Computed values

We ran r2SCAN+D4 on NH4H2PBr2 (P21/m) and found that its volume is 16.5 Å³/atom.

When Li2CaTiO4 (I-42m) is calculated with r2SCAN+U, the energy of formation is -2.95 eV/atom.

We ran hybrid DFT (HSE06) on magnesium antimonide (Mg3Sb2) (P-3m1) and found that its calculated least direct gap is 1.82 eV.

We ran hybrid DFT (HSE06) on tetragonal BiOCl (P4/nmm) and found that its calculated band gap is 3.60 eV. As measured, it has a band gap of 3.29 eV (powder, optical absorption edge).

When Sr2CoSi2O7 (P42/mnm) is calculated with r2SCAN+U, the volume is 13.9 Å³/atom.

When CsPd2F5 (Imma) is calculated with DFT (r2SCAN), the density is 5.32 g/cm³, the energy above competing phases is -9 meV/atom and the cohesive energy is 3.54 eV/atom.

We ran r2SCAN+rVV10 on BeMnSe2 (I-42d) and found that its volume is 20.4 Å³/atom.

When TlBiP2S6 (P21) is calculated with hybrid DFT (HSE06), the calculated band gap is 2.65 eV. Experimentally, it has a band gap of 1.81 eV (optical).